Computed values

orthorhombic lead chloride
functional: r2SCAN+rVV10
calculated energy gap: 4.25 eV
lab value: band gap 4.86 eV (orthorhombic, 5 K, from n=1 and n=2 excitons, assumed hydrogenic, exciton series)

BaBr2·2H2O in C2/c
functional: r²SCAN
calculated energy gap: 5.16 eV

cubic ZnAlCr₄S₈ in F-43m, No. 216
functional: r²SCAN
calculated energy gap: 0.00 eV

monoclinic barium chromate(V) in C2, No. 5
functional: r2SCAN+U
calculated energy gap: 0.56 eV

In2Al4O9 in P-3c1
functional: r²SCAN
calculated energy gap: 4.12 eV

tetragonal LiBeAs in P4/nmm, No. 129
functional: r²SCAN
calculated energy gap: 1.42 eV

Ba3CaRuO6 in R-3c
functional: r²SCAN
calculated energy gap: 0.42 eV

ZrSeS in P21/m
functional: r2SCAN+rVV10
calculated energy gap: 0.86 eV
lab value: ZrSeS (alloy, P-3m1): band gap 1.32 eV (optical absorption)

monoclinic BiIn₂GaS₆ in P2₁/m, No. 11
functional: r2SCAN+rVV10
calculated energy gap: 2.22 eV

triclinic MgGa₂Te₃Se in P1, No. 1
functional: r2SCAN+rVV10
calculated energy gap: 1.92 eV

Ruddlesden-Popper Sr₂FeO₄
functional: r²SCAN
calculated energy gap: 0.00 eV

rock-salt EuTe in Fm-3m
functional: r2SCAN+rVV10
calculated energy gap: 0.00 eV
lab value: optical gap 2.0 eV (4f-5d edge, optical spectroscopy)

Ni4TiGeO8 in F-43m
functional: r2SCAN+U
calculated energy gap: 3.13 eV

tetragonal CaLaPd in I4mm, No. 107
functional: r²SCAN
calculated energy gap: 0.00 eV

Mg5CdS6 in C2/m
functional: r²SCAN
calculated energy gap: 2.65 eV

cubic CsNi₂F₆ in Fd-3m, No. 227
functional: r2SCAN+U
calculated energy gap: 0.00 eV

hexagonal strontium nickelate in P6₃mc, No. 186
functional: r2SCAN+U
calculated energy gap: 1.78 eV

LaCuO3 in Ama2
functional: r²SCAN
calculated energy gap: 1.25 eV

CaC2-III in C2/m
functional: r²SCAN
calculated energy gap: 2.61 eV

alpha-AgCuPO₄
functional: r²SCAN
calculated energy gap: 1.00 eV

monoclinic ordered Rb₀.₅Li₀.₅F in C2/c, No. 15
functional: r²SCAN
calculated energy gap: 7.31 eV

orthorhombic SrHo₂O₄ in Pnma, No. 62
functional: r²SCAN
remark: 4f levels left out
calculated energy gap: 4.28 eV

Cs4CaNi3F12 in R-3m
functional: r2SCAN+U
calculated energy gap: 5.21 eV

orthorhombic K₂GeAs₂ in Ibam, No. 72
functional: r2SCAN+rVV10
calculated energy gap: 1.09 eV

rhombohedral sodium hexafluorobismuthate in R-3, No. 148
functional: r²SCAN
calculated energy gap: 3.92 eV

monoclinic AgMgGaTe₃ in Cm, No. 8
functional: r2SCAN+rVV10
calculated energy gap: 0.60 eV

spinel magnesium thiochromite
functional: r²SCAN
calculated energy gap: 1.69 eV

MgMnCr4Se8 in F-43m
functional: r²SCAN
calculated energy gap: 0.85 eV

hexagonal EuYbSi₄N₇ in P6₃mc, No. 186
functional: r²SCAN
calculated energy gap: 0.00 eV

LiCa2C3H in P4/mbm
functional: r²SCAN
calculated energy gap: 1.56 eV

rhombohedral Ag₃MnF₈ in R-3, No. 148
functional: r2SCAN+U
calculated energy gap: 0.00 eV

cubic La₃S₄ in I-43d, No. 220
functional: r²SCAN
calculated energy gap: 0.00 eV